Crystal; Symmetry; Case; lab value; Theory; Result
VMn2Tl; Fm-3m, cubic; -; -; MACE-MPA-0 (machine-learned potential); lowest optical phonon at the zone centre (negative if imaginary) 139.2 cm⁻¹
ordered Ge2.5Si0.5N4; R-3m, rhombohedral; (0001) biaxial strain, ε = -1.5%; -; DFT (PBE); strain normal to the (0001) plane 0.439 %
HfCoGa; P-62m, hexagonal; (10-10) biaxial strain, ε = -1.5%; -; DFT (LDA); density of states within about 0.2 eV of the Fermi level 0.680 states/eV per atom
vacancy-ordered double perovskite Rb2SnCl6; -; -; volume = 28.94 Å³/atom (diffraction); BLYP; volume 33.5 Å³/atom
ordered Hg0.2Cd0.8S; R3m, rhombohedral; -; -; PET-OMat-S (machine-learned potential); "elastic constant C44 15.13 GPa; Poisson's ratio (Hill average) 0.351; longitudinal speed of sound in a polycrystal 3.845 km/s; transverse speed of sound in a polycrystal 1.840 km/s; elastic Debye temperature 207.1 K"
Zr4AlN3; P6_3/mmc, hexagonal; -; -; PET-MAD-S 1.6 (machine-learned potential); "shear modulus (Hill average) 112.4 GPa; Young's modulus (Hill average) 274.2 GPa; elastic constant C11 312.1 GPa; elastic constant C12 90.26 GPa; elastic constant C13 102.0 GPa; elastic constant C33 261.3 GPa"
NaNbN2; R-3m; -; -; DFT (PBEsol); volume 11.8 Å³/atom
ordered Ge1.5Si1.5N4; Pm, monoclinic; (100) biaxial strain, ε = -1.5%; -; DFT (PBEsol); "longest distance from N to its first shell of neighbours 1.847 Å; strain normal to the (100) plane 1.220 %"
hexagonal GaN; -; -; volume = 11.52 Å³/atom (diffraction); PET-OMAD-S+D3(BJ) (machine-learned potential); volume 11.2 Å³/atom
Cr2N; P-31m, trigonal; same cell size and shape as Ta2N; -; DFT (PBEsol); net moment 0.41 μB/atom
BaSr3Mn4O12; P-6m2; -; -; PBE+U; largest spin moment on one atom 3.000 μB
LuMn2Sb2; P-3m1, trigonal; -; -; PET-OMat-S (machine-learned potential); energy of formation -0.18 eV/atom
MnRuCo2Ni4; Pmm2, orthorhombic; -; -; PET-OMat-S (machine-learned potential); "shear modulus (Hill average) 83.38 GPa; Young's modulus (Hill average) 215.5 GPa; Poisson's ratio (Hill average) 0.292; longitudinal speed of sound in a polycrystal 5.559 km/s; transverse speed of sound in a polycrystal 3.013 km/s; elastic Debye temperature 443.5 K"
Lu2ScIn9; P-3m1, trigonal; -; -; PET-OMAD-S (machine-learned potential); lowest optical phonon at the zone centre (negative if imaginary) 36.58 cm⁻¹
K2Sn2CS; P3m1, trigonal; -; -; PET-MAD-S 1.6 (machine-learned potential); lowest optical phonon at the zone centre (negative if imaginary) 33.33 cm⁻¹
Zr2TeS2Se; -; nanosheet, same cell size and shape as Sn2TeS2Se; -; MS2; ionization energy 5.20 eV